First-principles data

With r2SCAN, we obtain for the (101) surface of Hf₂ScSrN₄ [C2/m] a surface energy γ of 1.05 J m⁻².

Calculations on sodium beryllate [Ibam] with QSGW with the vertex yield a vertex-corrected QSGW band gap of 8.29 eV and a minimum vertical gap Eg,dir at the vertex-corrected QSGW level of 8.52 eV.

Calculations on AlYSrBaO₅ [Ima2] with an estimate of Ce³⁺'s light (PBEsol ΔSCF and a learned potential's force constants, scaled to measurement) yield a predicted energy of the 5d–4f luminescence of Ce³⁺ of 2.55 eV.

Calculations on Sn₆Mn₆Sc [P6/mmm] with r2SCAN yield a ΔEf of -0.15 eV atom⁻¹.

With r²SCAN+rVV10, we obtain for CuPdSc₂ [Fm3̄m] an atomic volume of 17.3 A^3/atom.

Calculations on the (100) surface of TiCdAl2As4 [I-4] with r2SCAN yield a surface energy γ of 0.96 J m⁻².

Calculations on Be₄AuCu [F4̄3m] with r2SCAN yield a ΔEf of -0.18 eV atom⁻¹.

Calculations on vanadium disulfide [I4̄m2] with r2SCAN yield a largest site-resolved magnetic moment of 1.04 μ_B, a μ_0M_s of 0.21 T, a Fermi-level spin polarization magnitude of 100 % and an energy advantage of parallel spin alignment over the best alternative arrangement of 25 meV per magnetic atom.